First-principles data

formula & symmetry & system & method & remark & result & measured \\
\hline
trigonal Ba₃S₂Se & P3̄m1, No. 164 & at the lattice parameters of Pb₃S₂Se & HSE06 hybrid DFT & - & calculated energy band gap 2.37 eV & - \\
HfSnTe4 & I-4 & - & r2SCAN meta-GGA & - & directional harmonic mean hole mass ⟨1/mh*⟩⁻¹ 0.514 m_e & - \\
AlB2-type scandium diboride & P6/mmm, No. 191 & +0.8% biaxial strain parallel to (0001) & TM & - & volume 10.1 Å³ per atom & unstrained ScB2 (P6/mmm): volume = 10.08 Å³/atom (diffraction) \\
trigonal ordered Hf₀.₈Ti₀.₂S₁.₂Se₀.₈ & P3m1, No. 156 & - & r2SCAN+D3(BJ) & doubtful & me* 1.11 m_e & - \\
rhombohedral Pb₆HgSe₃Te₄ & R3m, No. 160 & - & r2SCAN meta-GGA & - & directional harmonic mean hole mass ⟨1/mh*⟩⁻¹ 0.221 m_e & - \\
BeSe & P4/nmm & - & HISS & - & calculated direct gap Eg,dir 3.941 eV & BeSe (zincblende, F-43m): smallest direct gap = 5.5 eV (direct gap at zone centre) \\
Ta2TiSiC4 & P3m1 & - & HSE06 hybrid DFT & - & volume 12.8 Å³ per atom & - \\
tetragonal niobium monoxide & P4/nmm, No. 129 & at the lattice parameters of VO & DFT (PBEsol) & - & calculated energy band gap 0.00 eV & unstrained NbO (phase not stated): band gap = 0 eV (a metal, no gap) \\
orthorhombic Zr₂AuCu intermetallic & Cmmm, No. 65 & - & HSE06 hybrid DFT & - & frequency of the lowest Γ-point optical mode (negative values denote imaginary frequencies) 69.82 cm-1 & - \\
Zr2SnS2Se4 & P3m1 & - & r2SCAN+D3(BJ) & - & calculated energy band gap 0.54 eV & - \\
trigonal Mo₂CrS₂Se₄ & P3m1, No. 156 & - & DFT-LDA & not the ground state; doubtful & volume 18.7 Å³ per atom & - \\
orthorhombic gallium monoxide & Imm2, No. 44 & uniaxially strained by +0.5% along [010] & DFT (PBEsol) & - & ε(0) 8.4 & - \\